Lattice constant a: calculated and measured

Ba2LiOsO6 (Fm-3m): calculated: GGA-PBE 8.182 Å; DFT-LDA 7.979 Å; GGA-PBEsol 8.049 Å; r2SCAN meta-GGA 8.092 Å | lab: 8.105 Å (diffraction)
Bi2Ru2O7 pyrochlore: calculated: DFT-LDA 10.18 Å; r2SCAN meta-GGA 10.29 Å | lab: 10.297 Å (pyrochlore, ceramic, X-ray diffraction); 10.29 Å (pyrochlore, powder, Bi- and O-deficient, refined occupancies Bi 0.934, O2 0.87, XRD Rietveld refinement); 10.293 Å (pyrochlore, powder, diffraction)
BaMn2P2 (I4/mmm): calculated: AM05 3.753 Å; HSE06 hybrid DFT 4.1 Å; RPBE 4.021 Å; GGA-PBEsol 3.75 Å; PBE0 4.097 Å; HSE06+D3 4.031 Å; r²SCAN0 4.122 Å; GGA-PBE 3.8 Å | lab: 4.038 Å (ThCr2Si2-type tetragonal, 300 K, powder XRD); 4.037 Å
Mo3B2 (P4/mbm): calculated: r2SCAN meta-GGA 6.012 Å; GGA-PBEsol 5.986 Å; GGA-PBE 6.02 Å | lab: 6 Å (tetragonal); 6.002 Å (D5a, tetragonal)